DFT results

With r²SCAN, we obtain for α-quartz silica in P3_221 a density of 2.64 g/cm^3, an energy relative to competing phases of -429 meV/atom and a cohesive energy of the solid of 6.44 eV per atom. When it is measured, the density is 2.65 g/cm³ (α-quartz (low quartz)) and the cohesive energy is 1857 kJ/mol (α-quartz, 298 K, atomisation enthalpy at 25 °C).
With r²SCAN, we obtain for Ag4GaVO6 in Pmn2_1 a volume of 14 Å^3/atom.
Calculations on Li2Ti2Tc2O9 in P-3c1 with r²SCAN yield a volume of 10 Å^3/atom.
With HSE06, we obtain for K2CoO3 in Cmcm a computed min. direct gap of 2.37 eV.
Calculations on NiCr3O6 in Pc with r2SCAN+U yield a density of 5.37 g/cm^3, an energy relative to competing phases of 30 meV/atom and a Fermi-level density of states of 0.32 per eV per atom.
With r2SCAN+rVV10, we obtain for Bi2NiS5 in P2_1 a volume of 23 Å^3/atom.
With r²SCAN, we obtain for LiCuMn3Se4 in P3m1 a density of 4.68 g/cm^3, an energy relative to competing phases of 26 meV/atom and a cohesive energy of the solid of 3.67 eV per atom.
With HSE06, we obtain for CaMgTe2 in R-3m a computed band gap Eg of 2.4 eV.
With r²SCAN, we obtain for Y4PdPt in Pmc21 a net magnetization of 0.0 μ_B/atom.
With r²SCAN, we obtain for the (100) surface of Mg2VRh5B2 in P4/mbm a specific surface energy of 2.1 J/m2.
With r²SCAN, we obtain for CoZn2In in P42/mnm a density of 7.46 g/cm^3, an energy relative to competing phases of 98 meV/atom, a cohesive energy of the solid of 2.48 eV per atom and a Fermi-level density of states of 0.17 per eV per atom.
With r²SCAN, we obtain for Ti2SiN4 in P2_1/m a volume of 11 Å^3/atom.
Calculations on Ca3RuO5 in Pbcm with r²SCAN yield a formation energy per atom of -2.4 eV per atom.
Calculations on iron oxyhydroxide (FeO(OH)) in R3m with r2SCAN+U+rVV10 yield a volume of 9 Å^3/atom. Experimentally, FeO(OH) (Cmc21) has a volume of 9.31 Å³/atom (diffraction).
With HSE06, we obtain for copper(II) phosphate (Cu3(PO4)2) in P2_1/c a computed min. direct gap of 3.70 eV.
Calculations on copper disulfide (CuS2) in P-42_1m with r2SCAN+rVV10 yield a volume of 18 Å^3/atom. Experimentally, CuS2 (P21) has a volume of 15.46 Å³/atom (293 K, diffraction).
Calculations on Li6Mn2O5F3 in C2/m with r2SCAN+U yield a volume of 8 Å^3/atom.
With optB86b-vdW, we obtain for BiAlO3 in Cm a density of 7.91 g/cm^3 and an energy relative to competing phases of 28 meV/atom. As measured, BiAlO3 (perovskite, R3c) has a density of 8.201 g/cm³ (from unit-cell volume).
Calculations on LaBi3O6 in Cmcm with r2SCAN+rVV10 yield a volume of 18 Å^3/atom.
Calculations on PbRu2O6 in P-31m with HSE06 yield a formation energy per atom of -1.0 eV per atom.
Calculations on Sr3Fe4O9(110) in Im-3 with r2SCAN+U (remark: may be polar) yield a specific surface energy of 1.0 J/m2.
Calculations on Mg2HgNi3O6 in R-3m with r2SCAN+U yield a formation energy per atom of -1.7 eV per atom.
With r²SCAN, we obtain for Ba2MgMn3N4 in P-6m2 a net magnetization of 0.0 μ_B/atom.
Calculations on GeAs2S5 in Pba2 with r2SCAN+rVV10 yield a formation energy per atom of -0.2 eV per atom.
With HSE06, we obtain for Be2PN3 in Cmc2_1 a computed band gap Eg of 6.3 eV.
With r2SCAN+DMFT at 600 K, paramagnetic, we obtain for V2SiO4 in Pmma a maximum DMFT instantaneous local moment √⟨m_z²⟩ of 2.99 Bohr magnetons, a largest screened local moment along one axis from paramagnetic DMFT of 2.93 Bohr magnetons and a computed energy gap of the paramagnetic state from dynamical mean-field theory of 2.7 eV.
With SCAN, we obtain for anti-CdCl2-type cesium oxide a formation energy per atom of -1.1 eV per atom. Measurements on Cs2O (R-3m) find a formation enthalpy of -82.1 kcal/mol (298 K).
With r2SCAN+rVV10, we obtain for NdTiTe3 in P2_1/m a density of 6.57 g/cm^3, an energy relative to competing phases of 93 meV/atom and a Fermi-level density of states of 0.17 per eV per atom.
Calculations on EuTiCr3As5 in P63mc with r²SCAN yield a density of 6.48 g/cm^3, an energy relative to competing phases of 25 meV/atom, a cohesive energy of the solid of 3.88 eV per atom and a Fermi-level density of states of 0.49 per eV per atom.
With r²SCAN, we obtain for Be4Ge5As6Po in F-43m a density of 5.29 g/cm^3, an energy relative to competing phases of 26 meV/atom and a cohesive energy of the solid of 3.55 eV per atom.
With r2SCAN+rVV10, we obtain for Cr4Sb2P3 in Pm a volume of 17 Å^3/atom.
Calculations on LiZrON in Pmmn with r2SCAN+rVV10 yield a density of 4.91 g/cm^3 and a cohesive energy of the solid of 6.17 eV per atom.